Compound  Space group  lab value  Theory  Volume per atom [Å³/atom]
Au2Ga2SiO4  R-3  -  r2SCAN  16.8
CuFeInO4  P2/m  -  r²SCAN+U+rVV10  11.6
ScMn2Ir3Si3  Pnma  -  r2SCAN  14.8
Na2UO4  Pbam  Na2UO4 (Pccn): volume 14.49 Å³/atom (diffraction)  r²SCANh  13.7
LaF (lanthanum monofluoride)  F-43m  -  r2SCAN  24.7
FeSi2O6  C2  -  r²SCAN+U  13.5
YC (yttrium monocarbide)  Pnma  -  r²SCAN+rVV10  16.8
Ca5Zr3Ge6SiTeO28  P1  -  r2SCAN  11.3